Computed values

r²SCAN run on KTaSe3 [R3m, rhombohedral] finished: theoretical bandgap energy = 0.51 eV
r²SCAN+U+rVV10 run on Co2(PO4)F [C2/m, monoclinic] finished: volume = 12.4 A^3/atom
a Pourbaix diagram (r²SCAN, with tabulated energies of ions and oxides) run on AgCdGaSe3 [C222_1, orthorhombic] finished: worst-case fractional loss of atoms except O and H by dissolution or volatilisation at pH 7 for potentials from −0.7 to 0.7 V = 67 %, volume of O-bearing solid corrosion products normalised to the parent volume where the parent is least stable in the −0.7 to 0.7 V window at pH 7 = 0.2, max. ΔG_pbx (pH 7, −0.7 to 0.7 V) = 0.52 eV atom⁻¹
r²SCAN run on Mg3NiAs2 [R3m, rhombohedral], no spin finished: crystallographic density Dx = 4.20 g cm⁻³, crystal binding energy relative to isolated atoms = 3.03 eV atom⁻¹, density of states at the Fermi level = 0.15 per eV per atom
DD-r²SCANH with spin-orbit coupling run on Ba2LaBiO6 [R-3, rhombohedral] finished: theoretical bandgap energy = 4.44 eV; vs experiment: Ba2LaBiO6 (monoclinic double perovskite, C2/m): optical gap = 1.77 eV (powder, diffuse reflectance)
HSEsol run on MgBe4TeSe4 [I-4, tetragonal] finished: enthalpy of formation = -0.92 eV atom⁻¹
PBE+U run on Ba2FeRuO6 [C2/m] finished: site magnetic moment (max.) = 3.84 μB, magnetisation μ0M = 0.00 T
GW (G0W0 from r²SCAN) run on vacancy-ordered double perovskite Cs2PtI6, start: r²SCAN finished: theoretical bandgap energy = 1.85 eV; vs experiment: band gap = 1.3 eV (powder, experimental gap)
r²SCAN run on matlockite-type SrClF [P4/nmm, tetragonal] finished: crystallographic density Dx = 3.97 g cm⁻³, E_compound − E_competing phases = -57 meV per atom, crystal binding energy relative to isolated atoms = 4.93 eV atom⁻¹
r²SCAN run on TlBaO2Br [C2/m, monoclinic] finished: theoretical smallest valence-to-conduction band separation at the same k-point = 2.29 eV
HSE06 run on Lu3Zn3Ge2TaO14 [P321, trigonal] finished: net magnetization = 0.00 μB per atom
r²SCAN+rVV10 run on matlockite-type SmOCl (remark: 4f moments left out) finished: net magnetization = 0.00 μB per atom
r²SCAN run on Lu2ZrO5 [C2/m, monoclinic] finished: enthalpy of formation = -3.67 eV atom⁻¹
r²SCAN run on MnGe [P2_13, cubic] finished: site magnetic moment (max.) = 3.19 μB, magnetisation μ0M = 0.00 T, magnitude of the spin polarization at the Fermi level = 0.0 %, energetic preference for ferromagnetism over the lowest-lying alternative ordering = -18.9 meV per magnetic atom; vs experiment: ordered moment = 1.81 μB (B20, for Mn, neutron powder diffraction), saturation moment per atom = 0.95 μB (B20, in a saturating field, 5 K, approximate; field-induced technical saturation above about 13 T, helimagnet, magnetization curves)
HSE06 run on K2NaAlP2 [Ibam, orthorhombic] finished: theoretical smallest valence-to-conduction band separation at the same k-point = 2.74 eV
a learned potential, which relaxed it where DFT didn't run on Eu3BPO7 [Cm] finished: MLIP equilibrium volume V0 = 13.62 A^3/atom, formation energy (MLIP relaxation, no DFT) = -3.199 eV atom⁻¹, energy above hull after MLIP-only relaxation = 42 meV per atom
r²SCAN run on K2PdTeO5 [P2_1/m, monoclinic] finished: net magnetization = 0.00 μB per atom
PBE run on PbCl4 [P2_1/c, monoclinic] finished: enthalpy of formation = -0.62 eV atom⁻¹
r²SCAN+rVV10 run on KBiCdO4 [P2_1/m, monoclinic] finished: volume = 17.1 A^3/atom
PBE run on BaSbBr [Pnma, orthorhombic] finished: net magnetization = 0.00 μB per atom
optB86b-vdW run on Cs2CaSbI [P4/nmm, tetragonal] finished: volume = 47.9 A^3/atom
HSEsol run on TlAu3Se2 [P-3m1, trigonal] finished: enthalpy of formation = -0.13 eV atom⁻¹
r²SCAN run on beta-MoB (150) finished: workfunction = 4.64 eV
r²SCAN+rVV10 run on ordered HgTe0.5Se0.5 [P-4m2, tetragonal] finished: crystallographic density Dx = 7.93 g cm⁻³, E_compound − E_competing phases = 24 meV per atom, crystal binding energy relative to isolated atoms = 1.86 eV atom⁻¹, density of states at the Fermi level = 0.007 per eV per atom
HSE06 run on Fr2NbOF5 [I4mm] finished: theoretical smallest valence-to-conduction band separation at the same k-point = 6.22 eV
r²SCAN+rVV10 run on Ba3PtPo2 [P-3m1, trigonal] finished: theoretical smallest valence-to-conduction band separation at the same k-point = 1.55 eV
PBE run on Mn7O12 [C2/m, monoclinic] finished: theoretical smallest valence-to-conduction band separation at the same k-point = 0.57 eV
r²SCAN run on Sr2GaAsO6 [R-3] finished: enthalpy of formation = -2.37 eV atom⁻¹
r²SCAN run on BiAsO4 [I41/a] finished: net magnetization = 0.00 μB per atom
HSE06 run on RbHgNbF6 [F-43m, cubic] finished: theoretical smallest valence-to-conduction band separation at the same k-point = 3.53 eV
r²SCAN run on LaCu3Mn4O12 [Im-3] finished: crystallographic density Dx = 6.34 g cm⁻³, E_compound − E_competing phases = -5 meV per atom, crystal binding energy relative to isolated atoms = 5.04 eV atom⁻¹, density of states at the Fermi level = 0.20 per eV per atom
r²SCAN run on V3Os5Si [R-3, rhombohedral] finished: crystallographic density Dx = 15.57 g cm⁻³, E_compound − E_competing phases = 20 meV per atom, crystal binding energy relative to isolated atoms = 6.91 eV atom⁻¹, density of states at the Fermi level = 0.56 per eV per atom